When calcium tungsten oxide (space group I4_1/a, no. 88) is calculated with G₀W₀@HSE06, the min. Eg^dir (G0W0, HSE06 start) is 6.91 eV and the difference between the lowest direct and fundamental band gaps (E_dir − Eg) from G₀W₀ on top of HSE06 is 0.00 eV. Experiment gives ZnP2 (P43212) a smallest direct gap of 2.46 eV (at an unstated temperature). We ran G₀W₀@HSE06 on alpha-zinc diphosphide (space group P4_32_12, no. 96) and found that its min. Eg^dir (G0W0, HSE06 start) is 2.58 eV and its difference between the lowest direct and fundamental band gaps (E_dir − Eg) from G₀W₀ on top of HSE06 is 0.14 eV. We ran G₀W₀@HSE06 on ordered Cd0.5Zn0.5Te0.25Se0.75 (space group C2, no. 5) and found that its min. Eg^dir (G0W0, HSE06 start) is 2.25 eV and its difference between the lowest direct and fundamental band gaps (E_dir − Eg) from G₀W₀ on top of HSE06 is 0.00 eV. When InGeSe3 (space group R-3, no. 148) is calculated with G₀W₀@HSE06, the min. Eg^dir (G0W0, HSE06 start) is 2.13 eV and the difference between the lowest direct and fundamental band gaps (E_dir − Eg) from G₀W₀ on top of HSE06 is 0.38 eV. We ran G₀W₀@HSE06 on RuP3 (space group P-1, no. 2) and found that its min. Eg^dir (G0W0, HSE06 start) is 1.87 eV and its difference between the lowest direct and fundamental band gaps (E_dir − Eg) from G₀W₀ on top of HSE06 is 0.16 eV. When CdBeS2 (space group I-42d, no. 122) is calculated with G₀W₀@HSE06, the min. Eg^dir (G0W0, HSE06 start) is 4.20 eV and the difference between the lowest direct and fundamental band gaps (E_dir − Eg) from G₀W₀ on top of HSE06 is 0.00 eV. We ran G₀W₀@HSE06 on Ge3Se4 (space group P212121) (start: HSE06) and found that its min. Eg^dir (G0W0, HSE06 start) is 2.37 eV and its difference between the lowest direct and fundamental band gaps (E_dir − Eg) from G₀W₀ on top of HSE06 is 0.14 eV. When K2Sr3I8 (space group C2/m, no. 12) (start: HSE06) is calculated with G₀W₀@HSE06, the min. Eg^dir (G0W0, HSE06 start) is 6.68 eV and the difference between the lowest direct and fundamental band gaps (E_dir − Eg) from G₀W₀ on top of HSE06 is 0.03 eV.